DFT results

## Ru3WGe4 (R3, no. 146), neutral point defect Ge_Ru, 32-atom cell
HSE06 results
density of states N(E) averaged over approximately EF ± 0.4 eV: 0.359 states/eV per atom

## SnNbY (P4/nmm, no. 129)
r2SCAN results
density of states N(E) averaged over approximately EF ± 0.2 eV: 0.963 states/eV per atom

## Cu4Mg4ScCa (P-1, no. 2)
HSE06 results
density of states N(E) averaged over approximately EF ± 0.4 eV: 0.451 states/eV per atom
highest phonon frequency at q = 0 for the cell used in the calculation: 264.6 cm⁻¹

## La4Se3S5 (P1)
PBEsol results
remark: doubtful: the gap is so narrow that the bands may be crossed or inverted
computed VBM–CBM gap: 0.02 eV

## Nb3S4 (P63/m, no. 176), point defect Te_S (6-fold site), 1 in 16
r2SCAN results
energy of substitution: 2.57 eV

## AgAu5Pd2 (Pbam, no. 55), point defect Cu_Ag, 1 in 4
PET-OMat-S (machine-learned potential) results
energy of substitution: 0.09 eV

## AuRh3La2 (R-3m, no. 166), neutral point defect V_Rh, 24-atom cell
LDA results
density of states N(E) averaged over approximately EF ± 0.4 eV: 0.704 states/eV per atom

## AlPS3Se (P1, no. 1), point defect As_S (site 2 of 3), 1 in 18
SevenNet-0 (machine-learned potential) results
energy of substitution: 1.29 eV

## thortveitite-type Sc2Ge2O7, point defect Pb_Sc, 12.5% Pb
r2SCAN results
cell length a: 6.635 angstrom
b: 8.718 angstrom
unit cell dimension c: 4.917 angstrom
average distance from the impurity site to the 6 nearest atoms: 2.395 angstrom
atomic volume change ΔΩ/Ω0: 1.270 %

## HfAg (P4/nmm), (001) surface, 13.1 Å film
HSE06 results
work function: 4.34 eV

## Mo15Sr (R-3m, no. 166), far pair
LDA results
density of states N(E) averaged over approximately EF ± 0.4 eV: 0.676 states/eV per atom

## AuMn2C (P63/mmc, no. 194), neutral point defect V_Au, 32-atom cell
r2SCAN results
mean radial shift ⟨Δr⟩ of the defect's first neighbours (negative if inward): -0.013 angstrom
maximum host-atom displacement: 0.044 angstrom

## Al3Ga4N3P4 (Cm, no. 8), neutral point defect V_N (next to 1 Al and 3 Ga), 42-atom cell, from the pure elements
LDA results
remark: doubtful: it includes the strain energy of another functional's geometry
defect formation enthalpy ΔHf: 3.07 eV

## MoO2Cl2 (Pmc21, no. 26), 2D sheet, 1 layer
HSE06 results
electron affinity (EA): 5.70 eV

## Cr3V(110) surface (Cmcm, no. 63), 9.3 Å film
PET-OMat-S (machine-learned potential) results
surface formation energy: 3.26 J/m²

## IrCo2NiGa4 (R-3m), (11-20) surface, 10.3 Å film
PBEsol results
density of states N(E) averaged over approximately EF ± 0.2 eV: 0.553 states/eV per atom
spin polarization near the Fermi level: -0.66 %
largest atomic spin magnetic moment: 0.107 μ_B

## Ga7Au2Ca3 (C2/m, no. 12), neutral point defect H_i, 36-atom cell, from the pure elements
HSE06 results
remark: doubtful: it includes the strain energy of another functional's geometry
defect formation enthalpy ΔHf: 0.42 eV

## TaMnRuGa (F-43m)
PBEsol results
density of states N(E) averaged over approximately EF ± 0.4 eV: 0.845 states/eV per atom
spin polarization near the Fermi level: -60.27 %
largest atomic spin magnetic moment: 0.909 μ_B

## WZr3N6 (Cmc21, no. 36)
HSE06 results
computed max. energy gap near EF: 2.609 eV
computed HOMO-LUMO energy gap ΔEHL: 2.609 eV

## FePd2Au (P4/mmm), (110) surface, 7.8 Å film
BLYP results
density of states N(E) averaged over approximately EF ± 0.2 eV: 0.733 states/eV per atom
spin polarization near the Fermi level: -64.05 %
largest atomic spin magnetic moment: 3.270 μ_B

## ordered AlAs0.75Sb0.25 (Cm, no. 8), point defect Ga_Al (site 3 of 6), 1 in 24
r2SCAN results
cell length a: 13.47 angstrom
b: 8.185 angstrom
unit cell dimension c: 9.775 angstrom
average distance from the impurity site to the 4 nearest atoms: 2.512 angstrom
atomic volume change ΔΩ/Ω0: 0.000 %

## Mg3Zn3S2Te4 (Cm), neutral S vacancy (next to 1 Mg and 3 Zn), 36-atom cell
HSE06 results
mean radial shift ⟨Δr⟩ of the defect's first neighbours (negative if inward): -0.104 angstrom
maximum host-atom displacement: 0.756 angstrom

## WAs2 (C2/m), Ru substituting for W, 1 in 12
AM05 results
remark: doubtful: it includes the strain energy of another functional's geometry
energy of substitution: -0.06 eV

## InMg2SrGe(100) surface (I4mm, no. 107), 4.5 Å film
PET-OMat-S (machine-learned potential) results
surface formation energy: 0.68 J/m²

## WBa2O5 (Pnma, no. 62), point defect Li_W, 1 in 4
MS1 results
total spin magnetic moment of the cell: 1.002 μ_B
largest atomic spin magnetic moment: 0.403 μ_B

## Li2BaSiTe4 (I-42m), (100) surface, 15.0 Å film
HSEsol results
computed lowest direct band-gap energy E_dir: 1.738 eV

## Ga2Ag2Mg2Ba (R-3m, no. 166), point defect Zn_Ga, 1 in 8
r2SCAN results
energy of substitution: 0.41 eV

## Zn2BiVO6 (P-1), Ge substituting for Bi, 1 in 4
HISS results
computed max. energy gap near EF: 2.849 eV
computed HOMO-LUMO energy gap ΔEHL: 2.849 eV
total spin magnetic moment of the cell: 1 μ_B
largest atomic spin magnetic moment: 0.173 μ_B
experimental value: undoped Zn2BiVO6 (P-1): band gap = 2.4 eV (powder, diffuse reflectance)

## AuBiO2 (P21/m), (001) surface, 11.8 Å film
HSE06 results
surface formation energy: 0.13 J/m²

## PtCuSb (F-43m, no. 216), neutral point defect V_Pt, 24-atom cell
optB86b-vdW results
density of states N(E) averaged over approximately EF ± 0.4 eV: 0.495 states/eV per atom

## Cu2ScYO2Se2 (P4mm, no. 99), neutral point defect Cu_Se (site 2 of 2), 32-atom cell
RS-DDH results
remark: doubtful
total spin magnetic moment of the cell: 0.250 μ_B
largest atomic spin magnetic moment: 0.014 μ_B

## Al2Ru3Ta (P4/mmm, no. 123), point defect Hf_Ta, 1 in 4
optB88-vdW results
density of states N(E) averaged over approximately EF ± 0.4 eV: 0.447 states/eV per atom